DFT results

We ran r2SCAN meta-GGA on TlSrO2Br (P21/m) and found that its bandgap (r2SCAN, SOC not included) is 2.33 eV.

When C10H8I2N2Pd (C2/c) is calculated with r2SCAN meta-GGA, the bandgap (r2SCAN, SOC not included) is 1.79 eV.

We ran r2SCAN meta-GGA on C<sub>5</sub>H<sub>4</sub>ClNO<sub>2</sub> (P2<sub>1</sub>/c, #14) and found that its bandgap (r2SCAN, SOC not included) is 2.28 eV.

When Pb<sub>2</sub>Cl<sub>3</sub>F (C2/m, #12) is calculated with r2SCAN meta-GGA, the bandgap (r2SCAN, SOC not included) is 3.49 eV.

We ran r2SCAN meta-GGA on BeCsF<sub>3</sub> (Pnma, #62) and found that its bandgap (r2SCAN, SOC not included) is 7.66 eV.

When Al<sub>2</sub>SiTe<sub>6</sub> (C2/c, #15) is calculated with r2SCAN meta-GGA, the bandgap (r2SCAN, SOC not included) is 1.44 eV.

We ran r2SCAN meta-GGA on Cu<sub>3</sub>Sc<sub>3</sub>Sb<sub>4</sub> (I-43d, #220) and found that its bandgap (r2SCAN, SOC not included) is 0.35 eV.

We ran r2SCAN meta-GGA on strontium metatantalate (Pnma, #62) and found that its bandgap (r2SCAN, SOC not included) is 3.82 eV. Measurements on it find a band gap of 4.4 eV (powder, diffuse-reflection absorption spectroscopy).

When RbNa2InBr4 (P2/m) is calculated with r2SCAN meta-GGA, the bandgap (r2SCAN, SOC not included) is 3.05 eV.

We ran r2SCAN meta-GGA on TiPb<sub>2</sub>F<sub>8</sub> (C2/m, #12) and found that its bandgap (r2SCAN, SOC not included) is 3.51 eV.

We ran r2SCAN meta-GGA on InCa<sub>3</sub>Na<sub>3</sub>P<sub>4</sub> (P6<sub>3</sub>mc, #186) and found that its bandgap (r2SCAN, SOC not included) is 1.30 eV.

When PbCsAsBr<sub>6</sub> (P312, #149) is calculated with r2SCAN meta-GGA, the bandgap (r2SCAN, SOC not included) is 3.10 eV.